Formula; Space group; Case; Functional; Remark; Volume [Å³ per atom]; observed
TiVCo2As2; P-4m2; -; PET-OMat-S (machine-learned potential); -; 14; -
Cd2SnPbPSb3; P1; -; DFT-PBEsol; -; 32; -
Ta4WCr; P4/mmm; -; PET-OMat-S (machine-learned potential); -; 17; -
PdIn; Pm-3m; -; DFT-HSE06; -; 17; -
Mn2Co4In3Ga3; I4/mmm; -; HSEsol; doubtful; 15; -
AuS2; Pa-3; -; DFT (LDA); -; 18; -
ordered In0.75Ga0.25N; Cm; -; DFT-PBEsol; -; 14; -
Mg5VO6; C2/m; -; r2SCAN+rVV10; -; 9; -
Fr2MoCuI6; Fm-3m; at 1 GPa; BEEF-vdW; not the ground state; 39; -
Ru4Hf3Si; Im-3m; -; DFT-PBEsol; -; 15; -
Pd4PtAg4; I4/mmm; uniaxially strained by -2% along [001]; DFT-r2SCAN; -; 16; -
Rb4IBr3F4; Amm2; -; DFT-r2SCAN; -; 28; -
MgZn2Te3; Cmc2_1; -; DFT-PBEsol; -; 30; -
Cd4MgZnSe5Te; Cm; -3% biaxial strain in the (001) plane; r2SCAN0+SOC; -; 27; -
ordered Ti0.25Hf0.25Zr0.5; Cmmm; -; DFT-r2SCAN; -; 22; -
Mo2Nb2CN3; Pmm2; -; vdW-DF-cx; -; 10; -
antiperovskite Sc3InN; -; -; DFT-PBEsol; -; 17; volume = 17.60 Å³/atom (diffraction)
RhPd5; P4/mmm; (100) in-plane biaxial strain of -3%; DFT-PBEsol; -; 14; -
SiGe; P63mc; +0.5% biaxial strain in the (10-10) plane; DFT-PBEsol; -; 21; -
Ag3BiTe4; C2/m; -; DFT-PBEsol; -; 26; -
Sr3Al2As3P; C2; uniaxially strained by +2.4% along [100]; DFT-r2SCAN; -; 27; -
Ti2SSeTe2; P3m1; -; rVV10; -; 25; -
I3BrCl4; Pm; -; r2SCAN+D3(BJ); -; 36; -
ordered AlP0.75As0.25; R3m; (0001) in-plane biaxial strain of -1%; PET-OMat-S (machine-learned potential); -; 21; -